O6PbSn2Sr (P4/mmm) by GGA-PBEsol (remark: doubtful: it includes the strain energy of another functional's geometry) -> formation energy -1.9 eV/atom
CrSiTe3, two-dimensional (2D) nanosheet by GGA-PBE -> largest spin moment on one atom 3.066 μB
AsBa2BiZn (Ima2), [100] axis strained uniaxially by +2.4% by HSE06@PBE -> calculated band gap 0.8 eV
SnTe (Cmcm), [100] axis strained uniaxially by -1% by rev-vdW-DF2 (remark: doubtful) -> density of states within about 0.2 eV of the Fermi level 0.030 states/eV per atom
orthorhombic Al6Mn, (001) in-plane biaxial strain of +2.25%, no out-of-plane cell relaxation by GGA-PBEsol -> density of states within about 0.4 eV of the Fermi level 0.356 states/eV per atom
Si4TaTi3 (Pmmm), external pressure of 1.5 GPa by r²SCAN -> volume 15 Å³/atom
AsMg3P (Pmm2), biaxially strained by +1.5% in the (010) plane by GGA-PBEsol -> lowest optical phonon at the zone centre (negative if imaginary) 103.0 cm⁻¹
InN5Sc4 (R-3m) by SevenNet-l3i5+D3(BJ) (machine-learned potential) -> volume 12 Å³/atom
full-Heusler AlCo2Cr, biaxially strained by +1.5% in the (111) plane by GGA-PBEsol -> volume 11 Å³/atom
AlN (Fm-3m), +1.2% shear strain between [001] and [110] by GGA-PBEsol (remark: doubtful: differences from other cells or methods may come from unequal k-meshes, smearings or other settings) -> static dielectric constant 18; vs experimental value: unstrained AlN (P63mc): static permittivity = 9
S4SnV (Cmmm) by GGA-PBEsol -> volume 20 Å³/atom
Hf2O6PbSr (Pmm2) by GGA-PBEsol -> mean electron effective mass 0.67 m_e
15R-CSi (R3m), biaxially strained by -0.5% in the (0001) plane by mBJ -> hole mass (harmonic mean over directions) 0.706 m_e; vs experimental value: CSi (6H, P63mc): hole mass = 1 m_e (p-type, Hall measurements)
Al3PAs2 (Imm2), -0.5% uniaxial strain along [010] by PBE+D3 -> hole mass (harmonic mean over directions) 0.274 m_e
rocksalt MgS (Fm-3m), biaxially strained by -2% in the (001) plane by WC -> hole mass (harmonic mean over directions) 0.478 m_e
AsB2Ga2N3 (Pmm2) by LDA -> mean electron effective mass 0.53 m_e
Mo3NbSe8 (Imm2) by MACE-MPA-0 (machine-learned potential) (remark: doubtful: it includes the strain energy of another functional's geometry) -> formation energy -0.7 eV/atom
AlCu2InO4 (Imm2), biaxially strained by -1% in the (100) plane by GGA-PBEsol -> longest distance from In to its first shell of neighbours 2.175 Å, strain normal to the (100) plane 0.899 %
GeRu4Si3 (R3), [0001] axis strained uniaxially by +1.5% by GGA-PBE -> calculated band gap 0.2 eV
Sn4S2TeSe (Pm) by rVV10 -> formation energy -0.5 eV/atom
In4SeS3 (P1) by PBEsol+D3 -> mean electron effective mass 0.28 m_e
CdCl3K (Pm-3m) by PET-OMAD-S (machine-learned potential) (remark: without LO-TO splitting) -> highest zone-center phonon frequency 255 cm-1
L12 Ag3Mg by WC -> density of states within about 0.2 eV of the Fermi level 0.286 states/eV per atom
In2PAs (P-4m2) by MACE-MPA-0 (machine-learned potential) -> bulk modulus 61 GPa
Al9Ru2 (P21/c), external pressure of 1.5 GPa by PET-OMat-S (machine-learned potential) -> volume 16 Å³/atom
Co2Zr (Fd-3m) by revTPSS -> density of states within about 0.2 eV of the Fermi level 1.225 states/eV per atom
Co6NbW (P4/mmm) by r²SCAN -> volume 11 Å³/atom
Al3N4Sc (Pm-3m), [110] axis strained uniaxially by +3% by LDA (remark: without LO-TO splitting) -> highest zone-center phonon frequency 748 cm-1
VMnP (P4/nmm), +3% biaxial strain in the (110) plane by GGA-PBE (remark: doubtful) -> strain normal to the (110) plane -1.238 %
GaP by GGA-PBE -> volume 21 Å³/atom; vs experimental value: volume = 20.24 Å³/atom (diffraction)
β-SbO2 (C2/c), +1.6% uniaxial strain along [001] by PBEsol+D3(BJ) -> volume 13 Å³/atom; vs experimental value: unstrained SbO2 (C2/c): volume = 12.66 Å³/atom (diffraction)
O5TaV (Pmc21) by GGA-PBEsol -> density 4.764 g/cm³, mean distance to the nearest neighbour 1.773 Å, lattice constant a 3.406 Å, lattice constant b 11.66 Å, lattice constant c 5.475 Å, mean distance from the V site to its 5 nearest neighbours 1.825 Å